Calculated properties

formula & symmetry & system & theory & volume [Å³/atom] & experiment \\
\hline
orthorhombic HfTaCN & Pmn2$_1$, orthorhombic & - & PET-OMAD-S (machine-learned potential) & 12 & - \\
monoclinic Ru$_4$Ir & Cm, monoclinic & uniaxial strain ∥ [010]: +3% & PBEsol & 14 & - \\
trigonal InGa$_2$As$_2$Sb & P3m1, trigonal & uniaxial strain ∥ [1$\bar{1}$00]: +2.4% & MACE-MPA-0 (machine-learned potential) & 28 & - \\
Co2PtNiSi4 & Pm & +1% biaxial strain in the (010) plane & vdW-DF-C09 & 13 & - \\
PtAg & P4/mmm & - & EAM (force field) & 15 & - \\
PbSi4Ge5 & R3m & - & PBEsol & 23 & - \\
ZrSnTe4 & P3m1 & -0.8% biaxial strain in the (0001) plane & PBE+D3(BJ) & 30 & - \\
trigonal MoGeC$_2$ & P3m1, trigonal & uniaxial strain ∥ [0001]: +1.5% & PET-MAD-S 1.6 (machine-learned potential) & 12 & - \\
ferroelectric LiTaO3 & R3c & - & PBE & 11 & volume 10.56 Å³/atom (diffraction) \\
hexagonal Pt$_2$Si & P$\bar{6}$2m, hexagonal & -3% (0001) biaxial strain & MACE-MPA-0 (machine-learned potential) & 15 & unstrained Pt2Si (I4/mmm): volume 15.49 Å³/atom (diffraction) \\
monoclinic Zr$_2$TiMoSi$_8$ & P2, monoclinic & uniaxial strain ∥ [100]: +1% & PBE & 15 & - \\
trigonal Ge$_2$Ga$_2$O$_5$ & P$\bar{3}$m1, trigonal & - & rev-vdW-DF2 & 12 & - \\